First-principles data

ZnCuIrCa (space group R3m) by PBEsol (remark: without LO-TO splitting) => top zone-centre optical mode 251 cm-1
InGa2NAs2 (space group Imm2) by PET-OMAD-S (machine-learned potential) (remark: without LO-TO splitting) => top zone-centre optical mode 438 cm-1
AsCl₂Br (space group P1), P = 4 GPa by r2SCAN+D3(BJ) (remark: without LO-TO splitting) => top zone-centre optical mode 349 cm-1
Sn3Ge2C (space group I-4m2), +1% uniaxial strain along [001] by r²SCAN (remark: without LO-TO splitting) => top zone-centre optical mode 452 cm-1
RbAgO2 (space group Pmmm), on the lattice of KAgO2 by HSE06 (remark: without LO-TO splitting) => top zone-centre optical mode 618 cm-1
Fe3NiCo2 (space group Cmmm) by PET-OMat-S (machine-learned potential) (remark: without LO-TO splitting) => top zone-centre optical mode 273 cm-1
In₄Ni₂Y (space group I4/mmm) by PBEsol (remark: without LO-TO splitting) => top zone-centre optical mode 206 cm-1
TiPtPd2 (space group P4/mmm), on the lattice of HfPtPd2 by vdW-DF2 (remark: without LO-TO splitting) => top zone-centre optical mode 158 cm-1
Pt2Te (space group P63/mmc) by r²SCAN (remark: without LO-TO splitting) => top zone-centre optical mode 165 cm-1
CdNaCs₂F₆ (space group Fm3̄m) by PBEsol (remark: without LO-TO splitting) => top zone-centre optical mode 393 cm-1
Be3Zn2O5 (space group R3m) by MACE-MPA-0+D3(BJ) (machine-learned potential) (remark: without LO-TO splitting) => top zone-centre optical mode 976 cm-1
PbSi2CGe2 (space group P3m1) by PET-OMat-S (machine-learned potential) (remark: without LO-TO splitting) => top zone-centre optical mode 708 cm-1
c-BP, -1.6% [001] uniaxial strain by GFN1-xTB (tight binding) (remark: without LO-TO splitting) => top zone-centre optical mode 791 cm-1; vs experiment: unstrained BP (zinc blende, F-43m): highest zone-centre phonon 794 cm⁻¹ (300 K, Raman scattering)
SnZnLi₂Se₂Te₂ (space group C2), lattice parameters set to Li₂CdSnSe₂Te₂ values by r²SCAN (remark: without LO-TO splitting) => top zone-centre optical mode 314 cm-1
PtIrSm (space group Imma), lattice parameters set to LaIrPt values by SevenNet-l3i5 (machine-learned potential) (remark: without LO-TO splitting) => top zone-centre optical mode 184 cm-1
PtAu₂ (space group Immm) by PBEsol (remark: without LO-TO splitting) => top zone-centre optical mode 143 cm-1